| crystal | space group | system | functional | remark | theoretical band gap [eV] | expt. |
|---|---|---|---|---|---|---|
| AlGeO₃ | P3̄1m, no. 162 | - | G0W0 with spin-orbit coupling | - | 6.18 | - |
| Sc₁₁Nb₃O₂₄ | P1, no. 1 | - | r2SCAN+rVV10 | - | 3.72 | - |
| GaAl3O6 | R-3 | - | HSE06 | - | 6.89 | GaAl3O6 (alloy, R-3c): band gap = 7.88 eV (film, XPS energy-loss onset) |
| Sr₃MgSi₂O₈ | C2/c, no. 15 | - | HSE06 | - | 6.58 | Sr3MgSi2O8 (monoclinic P21/a, P21/c): band gap = 5.96 eV (powder, diffuse reflectance spectroscopy) |
| Mg₃Te₂S | Cc, no. 9 | - | HSE06 | - | 3.21 | - |
| Rb2VO3 | Cmce | - | r2SCANh | - | 2.04 | - |
| Ba₂YMn₃O₇ | Pmmm, no. 47 | - | GGA-PBEsol | - | 0.00 | - |
| YAl₃N₄ | Cm, no. 8 | - | HSE06 | - | 3.72 | - |
| Zr₃SnO₈ | P1̄, no. 2 | - | HSE06 | - | 4.89 | - |
| Ag2HgGeTeS3 | Cm | - | HSE06 | - | 0.83 | - |
| Cu4TiSe4 | P-43m | - | r²SCAN | - | 1.42 | smallest direct gap = 1.35 eV (cubic, Cu-disordered, powder, UV-Vis spectrophotometry) |
| Cu₄O(PO₄)₂ | Pnma, no. 62 | - | r2SCAN+U | - | 1.90 | - |
| BaPb₃Te₄ | R3̄m, no. 166 | - | HSE06 | - | 1.55 | - |
| ilmenite-type ZnGeO₃ | R3̄, no. 148 | - | HSE06 | - | 4.37 | - |
| RbScO₂ | P6₃/mmc, no. 194 | - | G0W0 with spin-orbit coupling | - | 5.97 | - |
| Na2SO4 | Pnma | - | DD-r2SCANH | - | 10.33 | - |
| BaZnPF | P4/nmm, no. 129 | - | HSE06 | - | 1.22 | - |
| BaMg2Se3 | Cmcm | - | r2SCAN+rVV10 | - | 2.39 | - |
| Cu₂Mg(PO₄)₂ | P1̄, no. 2 | - | r2SCAN+U | - | 2.43 | - |
| LuScN₂ | R3̄m, no. 166 | - | HSE06 | - | 0.83 | - |
| trigonal Ge₂Sb₂Te₅ | - | - | HSE06 | without spin-orbit coupling | 0.00 | optical gap = 0.5 eV (hexagonal) |
| LaBiF₆ | Amm2, no. 38 | start: r²SCAN | GW (G0W0 from r2SCAN) | - | 7.99 | - |
| chalcopyrite ZnSiAs2 | I-42d | - | r²SCAN | - | 1.42 | band gap = 1.7 eV (chalcopyrite, 300 K, direct) |
| TmLu₂Fe₉ | R3̄m, no. 166 | - | r²SCAN | 4f levels left out | 0.00 | - |